DFT results

DFT (PBEsol) predicts that ferroelectric sodium nitrite has an atomic volume of 13.3 Å³/atom. In the lab, NaNO2 (Imm2) shows a volume of 13.92 Å³/atom (diffraction).

SevenNet-l3i5 (machine-learned potential) predicts that KB2TaO6 [#148] has a Hill-averaged shear modulus G_H of 31.91 GPa, a polycrystalline Young's modulus (Hill) of 78.10 GPa, an elastic stiffness constant C11 of 177.0 GPa, an elastic stiffness constant C12 of 8.47 GPa, an elastic stiffness constant C13 of 24.37 GPa and an elastic stiffness constant C33 of 40.85 GPa.

DFT (PBEsol) predicts that CdPb6Se7 [#139] (biaxially strained by +0.5% in the (110) plane) has an E_strained − E_unstrained of 0.598 meV per atom and an average in-plane normal stress (+ tensile, − compressive) of 0.686 GPa.

DFT (r2SCAN) predicts that LiIrS2 [R-3m] has a cell parameter a of 3.602 Å, a c-axis lattice parameter of 17.21 Å, a calculated density of 6.785 g/cm³ and an avg. NN distance r_NN of 2.465 Å.

hybrid DFT (HSE06) gives Sn4MgSe5 [#166] (biaxially strained by -1% in the (0001) plane) a calculated band-gap energy of 0.00 eV.

DFT (r2SCAN) predicts that TaWRu4Rh2 [C2/m] has an electronic density of states near the Fermi level (within about 0.2 eV) of 0.843 states/eV per atom.

DFT-LDA gives Cu2ZnSiO4 [C2/m] a formation energy of -1.76 eV per atom.

DFT (r2SCAN) gives Sc6AlN7 [Immm] (-1.6% biaxial strain in the (001) plane) (remark: without LO-TO splitting) a top zone-centre optical mode of 730 cm⁻¹.

DFT (PBEsol) gives SnPd2Au [#123] (at the lattice parameters of AuAg2Sn) an avg. NN distance r_NN of 2.918 Å and an avg. NN distance at the Pd site (12 neighbors) of 2.956 Å.

PET-MAD-S 1.6 (machine-learned potential) predicts that InAlSi2 [P4/mmm] has an atomic volume of 18.4 Å³/atom.

DFT-LDA gives AlLaSeS [#6] a lowest optical phonon frequency at Γ (imaginary shown as negative) of 116.3 cm⁻¹.

rVV10 predicts that tantalum diselenide [#166] (ε = -2.25% along [11-20], all other strain components zero) has an electronic density of states near the Fermi level (within about 0.2 eV) of 0.559 states/eV per atom, a mean carrier speed at the Fermi energy of 4.924 10⁵ m/s, an E_strained − E_unstrained of 4.382 meV per atom and an axial stress under uniaxial loading (tensile positive) of -2.777 GPa.

PET-MAD-S 1.6 (machine-learned potential) gives InAl4NPAs3 [#8] a lowest optical phonon frequency at Γ (imaginary shown as negative) of 78.29 cm⁻¹.

DFT-LDA gives Mg3Ti4 [#191] an electronic density of states near the Fermi level (within about 0.2 eV) of 1.457 states/eV per atom.

DFT-LDA gives RhSrGeSi2 [#107] an electronic density of states near the Fermi level (within about 0.2 eV) of 0.382 states/eV per atom.

PET-OMat-S (machine-learned potential) gives Ta8MnMo [P-1] a bulk modulus of 195 GPa.

hybrid DFT (HSE06) gives Ag2WSe4 [I-42m] (remark: doubtful) an electron effective mass of 1.14 mₑ.

hybrid DFT (HSE06) predicts that VGeAs [I4mm] has an atomic volume of 14.3 Å³/atom.

hybrid DFT (HSE06) predicts that Ir2Ti2Eu [#139] (at the lattice parameters of CaTi2Ir2) has a calculated band-gap energy of 0.00 eV.

DFT (PBEsol) predicts that Sn3SbO4F3 [R3] has an atomic volume of 17.8 Å³/atom.

DFT (PBEsol) predicts that NiIrZrSi2 [#119] has an atomic volume of 14.3 Å³/atom.

hybrid DFT (HSE06) gives SiS2 [P3221] a calculated band-gap energy of 3.55 eV.

rVV10 predicts that indium sulfide [#12] has a lowest optical phonon frequency at Γ (imaginary shown as negative) of -43.81 cm⁻¹.

hybrid DFT (HSE06) gives Heusler SnCo2Mn an electronic density of states near the Fermi level (within about 0.2 eV) of 0.581 states/eV per atom, a near-E_F spin polarization of -61.57 % and a largest local spin magnetic moment μ_spin of 4.091 μB. Measurements on SnCo2Mn (Fm-3m) find an ordered moment of 4 μB (L2_1, for Mn).

BEEF-vdW predicts that manganese aluminum [#123] has a lowest optical phonon frequency at Γ (imaginary shown as negative) of 327.2 cm⁻¹.

PET-MAD-S 1.6 (machine-learned potential) gives In4AsSb3 [Amm2] a formation energy of -0.26 eV per atom.

DFT (r2SCAN) gives AgRb5O2Te [#123] a maximum zone-centre vibrational frequency of the computational cell of 521.5 cm⁻¹.

DFT (PBEsol) gives AgLiS [#67] a bulk modulus of 43 GPa.

DFT (PBEsol) predicts that SnNa2TeO6 [#146] (uniaxial strain ε = -2% along [0001]) (remark: without LO-TO splitting) has a top zone-centre optical mode of 654 cm⁻¹.

DFT (r2SCAN) predicts that Sn2Mg4BaSi [#123] has a calculated density of 3.946 g/cm³, an avg. NN distance r_NN of 2.961 Å, a cell parameter a of 4.774 Å, a c-axis lattice parameter of 9.233 Å and an avg. NN distance at the Sn site (5 neighbors) of 2.882 Å.

MACE-MPA-0 (machine-learned potential) predicts that PtIr [#166] has an atomic volume of 14.9 Å³/atom.

DFT (r2SCAN) predicts that Zr2ZnAgIn2 [P-6m2] has a calculated density of 8.085 g/cm³, an avg. NN distance r_NN of 2.833 Å, an average distance between Ag and its 11 nearest neighbours of 3.023 Å and an average distance between Zn and its 11 nearest neighbours of 3.021 Å.